We ran LDA on Cu$_{3}$PS$_{4}$ in Pm (under biaxial strain of +1.6% in the (001) plane) and found that its mean atomic volume is 16.9 A^3/atom. In the lab, unstrained Cu3PS4 (Pmn21) shows a volume of 17.52 Å³/atom (diffraction).

When Zr$_{2}$MoRu$_{3}$Si$_{3}$ in Amm2 is calculated with rev-vdW-DF2, the mean atomic volume is 15.3 A^3/atom.

When Fe$_{6}$PtAu in P4/mmm (+0.75% [110] uniaxial strain) is calculated with PBEsol, the mean atomic volume is 12.6 A^3/atom.

When Al4AsN3 in P-43m is calculated with PET-OMat-S (machine-learned potential), the mean atomic volume is 13.3 A^3/atom.

We ran PBEsol on Sr$_{2}$CaMoO$_{6}$ in Fm$\bar{3}$m (P = 2 GPa) and found that its mean atomic volume is 13.7 A^3/atom. Experiment gives Sr2CaMoO6 (P21/c) at ambient pressure a volume of 13.79 Å³/atom (diffraction).

When Ga5AlP2As4 in R3 (at 4 GPa) is calculated with PET-OMAD-S+D3(BJ) (machine-learned potential), the mean atomic volume is 20.2 A^3/atom.

We ran LDA on Ga$_{3}$Al$_{3}$Sb$_{3}$Bi$_{2}$As in Cm (P = 4.5 GPa) and found that its mean atomic volume is 25.9 A^3/atom.

We ran r2SCAN on Rb$_{2}$PtGe$_{2}$ in P$\bar{3}$m1 and found that its mean atomic volume is 42.0 A^3/atom.